{"compound": "Hf5ZrNi3Pt3Ge6", "space_group": "#25", "method": "DFT-PBEsol", "volume per atom [Å³/atom]": 18}
{"compound": "ordered Ga0.5Al0.5N", "space_group": "#160", "method": "DFT-r2SCAN", "volume per atom [Å³/atom]": 11}
{"compound": "monoclinic Li2ZrO3", "space_group": "#15", "method": "DFT-PBEsol", "volume per atom [Å³/atom]": 10}
{"compound": "In2Si2O7", "space_group": "Fd-3m", "method": "DFT-PBE", "volume per atom [Å³/atom]": 10, "experiment": "In2Si2O7 (C2/m): volume = 11.89 Å³/atom (300 K, diffraction)"}
{"compound": "TiMo3CN", "space_group": "Imm2", "method": "PET-OMAD-S (machine-learned potential)", "volume per atom [Å³/atom]": 12}
{"compound": "monoclinic Ga2O3", "method": "CHGNet 0.3.0 (machine-learned potential)", "volume per atom [Å³/atom]": 11, "experiment": "volume = 10.44 Å³/atom (273 K, diffraction)"}
{"compound": "InGa4AsP4", "space_group": "#82", "method": "DFT-PBEsol", "volume per atom [Å³/atom]": 22}
{"compound": "c-ZrO2", "method": "SevenNet-l3i5 (machine-learned potential)", "volume per atom [Å³/atom]": 11, "experiment": "volume = 10.99 Å³/atom (diffraction)"}
{"compound": "Zr2CN", "space_group": "P4/mmm", "method": "DFT-PBE", "volume per atom [Å³/atom]": 13}
{"compound": "cubic perovskite KBiO3", "method": "SevenNet-l3i5 (machine-learned potential)", "volume per atom [Å³/atom]": 16}
{"compound": "ordered MoS1.5Se0.5", "space_group": "#6", "method": "DFT (LDA)", "volume per atom [Å³/atom]": 18}
{"compound": "Ga4TeSe2S", "space_group": "Cm", "method": "MACE-MPA-0+D3(BJ) (machine-learned potential)", "volume per atom [Å³/atom]": 25}